Q: What does DFT (PBEsol) give for the (001) surface of GdN (space group Fm-3m) (19.7 Å film)?
A: The surface energy is 1.00 J/m².

Q: What does DFT (PBE) give for a neutral S-site vacancy (V(S)) (3-fold site) in scandium copper sulfide ScCuS2 (space group P3m1) (cell size N_atoms = 36)?
A: The calculated widest gap near the Fermi level is 1.264 eV and the calculated gap between filled and empty levels is 1.264 eV.
Experimentally, undoped ScCuS2 (P3m1) has a band gap of 1.8 eV (optical absorption).

Task: estimate the optB88-vdW result for a MoGeSi(100) slab (space group I4mm) (8.2 Å thick film).
Answer: work function 4.86 eV

Q: What does DFT (PBE) give for a neutral Zn-site vacancy (V(Zn)) (site 1 of 3) in cadmium zinc oxide CdZn3O4 (space group P3m1) (cell size N_atoms = 32) (remark: doubtful: the moment doesn't fit the electron count, so bands are partly filled on this k-mesh)?
A: The net spin moment of the cell is 1.75 μB and the largest spin moment on one atom is 0.272 μB.